TlClO4 (Pnma): calculated and measured properties

### Volume
| source | value | notes |
|---|---|---|
| r2SCAN | 16.68 Å³/atom | calculated |
| experiment | 17.02 Å³/atom | diffraction |

### Bulk modulus
| source | value | notes |
|---|---|---|
| r2SCAN | 20.9 GPa | calculated |
| experiment | 18 GPa | - |

### Formation energy
| source | value | notes |
|---|---|---|
| r2SCAN | -0.329 eV/atom | calculated |
| experiment | -138 kJ/mol, or -0.238 eV/atom | formation enthalpy, orthorhombic, 298 K |